Calculated properties

[WC] RbNaF2 [#166]: computed smallest direct gap = 5.796 eV
[r2SCAN+rVV10] CdSnO2 [#99], pressure: 3 GPa: computed smallest direct gap = 1.234 eV
[HSE06@PBE] InAlSb2 [#156]: computed smallest direct gap = 1.105 eV
[rev-vdW-DF2] AlGaN2 [#51], with the lattice vectors of AlInN2: computed smallest direct gap = 1.001 eV
[GW (G0W0 from PBE)] ZrSSe [P3m1]: computed smallest direct gap = 2.026 eV
[HSE06@PBE] SnSi4Ge5 [#8], -3% axial strain in the [001] direction: computed smallest direct gap = 1.045 eV
[PBE] SiO2 [I41/amd], at 8 GPa: computed smallest direct gap = 7.293 eV [observed: SiO2 (P42/mnm) at ambient pressure: optical gap 8.75 eV (single crystal, 290 K, optical absorption threshold)]
[LDA] Cd5S2SeTe2 [#160], -1.5% axial strain in the [0001] direction (remark: doubtful: the gap is so narrow that the bands may be crossed or inverted): computed smallest direct gap = 0.058 eV
[PBEsol] CdZn4Te5 [#119]: computed smallest direct gap = 1.044 eV
[HSE03] Cs2LiInCl6 [#225]: computed smallest direct gap = 3.876 eV
[PBE0@PBE] Li4TeO5 [#2]: computed smallest direct gap = 5.602 eV
[HSE06@PBE] Cd3In2SiO8 [#8]: computed smallest direct gap = 1.630 eV